Calculated properties

r2SCAN+rVV10 run on monoclinic Y2Zr2O4NI3 [P2_1/m] finished: mean atomic volume = 21 Å³ per atom
r2SCAN+U run on monoclinic Ba2MnF7 [C2/c] finished: formation energy from the elements = -3.7 eV atom⁻¹
r2SCAN+U run on monoclinic Mg3MnFe4Mo4O16 [Cm] finished: stabilization energy of the most stable spin configuration found, collinear or not, relative to the trial's own configuration = 3.4 meV per magnetic atom, stabilisation energy of non-collinear magnetic order at fixed crystal structure = 4.1 meV per magnetic atom, ∠(Si, Sj) for the closest spins that are neither parallel nor antiparallel = 70 °, energy gain of noncollinear order over the lowest collinear state = 3.4 meV per magnetic atom, stabilisation energy of non-coplanar magnetic order with respect to the lowest-energy planar or collinear order = 0.0 meV per magnetic atom, energy of the FM state above the lowest magnetic order (collinear or noncollinear) = 203 meV per magnetic atom
r2SCAN+rVV10 run on triclinic CuTi2SbO6 [P-1] finished: total magnetic moment per atom = 0.0 μ_B/atom
r2SCAN+rVV10 run on rhombohedral Ni4Pd [R-3m] finished: largest local moment = 0.86 μB, saturation magnetisation μ_0M_s = 0.68 T, magnitude of the spin polarization at the Fermi level = 72 %, energy of the lowest non-ferromagnetic order relative to the ferromagnetic state = 8 meV per magnetic atom
HSE06 hybrid DFT run on monoclinic Bi2Fe3O7 [P2_1] finished: calculated Eg^dir = 2.25 eV
HSE06 hybrid DFT run on monoclinic Mn3Fe9O16 [P2] finished: formation energy from the elements = -1.8 eV atom⁻¹
r2SCAN meta-GGA run on rhombohedral Cu4Si3 [R-3m] finished: formation energy from the elements = 0.1 eV atom⁻¹
a learned potential, on a structure that the potential relaxed and DFT didn't run on orthorhombic PdIn2Se4 [Cmc2_1] finished: volume after relaxation with a machine-learning interatomic potential instead of DFT = 28.61 Å³ per atom, MLIP formation energy (MLIP-relaxed structure, no DFT relaxation) = -0.424 eV atom⁻¹, machine-learned force field energy above the hull of competing phases (MLFF-optimised geometry, not optimised by DFT) = 171 meV/atom
r2SCAN meta-GGA run on monoclinic SrLaCrRuO6 [P2] finished: mean atomic volume = 12 Å³ per atom
HSE06 hybrid DFT run on orthorhombic V2SiO4 [Imma] finished: calculated Eg^dir = 3.08 eV
r2SCAN meta-GGA run on C14 FeBe2 finished: rigidity modulus = 157 GPa, modulus of elasticity = 351 GPa
r2SCAN+U run on cubic Fe3MoO6 [Ia-3] (remark: the magnetic order is undecided) finished: largest local moment = 3.40 μB, saturation magnetisation μ_0M_s = 0.00 T, energy of the lowest non-ferromagnetic order relative to the ferromagnetic state = -8.7 meV per magnetic atom
r2SCAN meta-GGA run on FeHf2ZrN5 [Cm] finished: mean atomic volume = 12 Å³ per atom
r2SCAN meta-GGA run on orthorhombic NaLiHgGe [Pnma] finished: total magnetic moment per atom = 0.0 μ_B/atom
r2SCAN+rVV10 run on trigonal vanadium(II) fluoride (VF2) [P-3m1] finished: total magnetic moment per atom = 0.0 μ_B/atom
r2SCAN meta-GGA run on ScNi2 [Fd-3m], (100) surface, no spin finished: surface energy γ = 2.0 J m⁻²
HSE06+D3 run on trigonal Bi2ZnFeTe5 [P-3m1] finished: formation energy from the elements = -0.3 eV atom⁻¹
r2SCAN meta-GGA run on rhombohedral HgVO3 [R-3c] finished: density = 9.09 g/cc, signed distance to the hull of all other phases (positive above) = 239 meV/atom, crystal binding energy relative to isolated atoms = 4.38 eV atom⁻¹, density of states at the Fermi energy = 0.32 per eV per atom
r2SCAN meta-GGA run on tetragonal SrTa3O4 [I4/mcm] finished: density = 10.11 g/cc, signed distance to the hull of all other phases (positive above) = 391 meV/atom, crystal binding energy relative to isolated atoms = 6.81 eV atom⁻¹, density of states at the Fermi energy = 0.31 per eV per atom
r2SCAN+D4 run on FeV3S4Cl4 [Cc] finished: bulk modulus B0 = 30 GPa
r2SCAN meta-GGA run on BaZr4Si2 [P4/mmm] finished: formation energy from the elements = -0.4 eV atom⁻¹
r2SCAN meta-GGA run on ReB2 [P63/mmc] finished: bulk modulus B0 = 350 GPa [expt.: ReB2 (hexagonal ReB2, P63/mmc): bulk modulus = 360 GPa (synchrotron powder XRD in diamond anvil cell)]
HSE06+D3 run on orthorhombic PtTiF7 [Ama2] finished: total magnetic moment per atom = 0.0 μ_B/atom
r2SCAN meta-GGA run on L12 Ni3Pd finished: rigidity modulus = 88 GPa, modulus of elasticity = 231 GPa
r2SCAN meta-GGA run on Ni2Cu3 [P-3m1], (01-12) surface finished: surface energy γ = 1.9 J m⁻²
r2SCAN+rVV10 run on Zn2ScAlSeS4 [R3m], (01-12) surface finished: surface energy γ = 0.7 J m⁻²
r2SCAN meta-GGA run on trigonal MgFe3Al2 [P-3m1], no spin finished: density = 5.53 g/cc, crystal binding energy relative to isolated atoms = 3.41 eV atom⁻¹, density of states at the Fermi energy = 2.029 per eV per atom
r2SCAN+rVV10 run on orthorhombic HfTiSe3 [Pbcn] finished: density = 6.99 g/cc, signed distance to the hull of all other phases (positive above) = 15 meV/atom, crystal binding energy relative to isolated atoms = 5.38 eV atom⁻¹, density of states at the Fermi energy = 0.38 per eV per atom
r2SCAN meta-GGA run on tetragonal MnCo [P4/nmm], (001)-oriented surface finished: surface energy γ = 1.6 J m⁻²
r2SCAN meta-GGA run on orthorhombic NbMnCo [Cmcm] finished: current spin polarization along the optimal direction = 0.00 %, largest altermagnetic splitting between spin-up and spin-down bands = 0.00 eV, average altermagnetic (AM) splitting of opposite-spin bands = 0.000 eV, energy by which the lowest altermagnetic ordering is favored over its best non-AM competitor = -34.6 meV per magnetic atom
r2SCAN+U run on Ni2ScO3 [P21/m] finished: density = 5.13 g/cc, signed distance to the hull of all other phases (positive above) = 222 meV/atom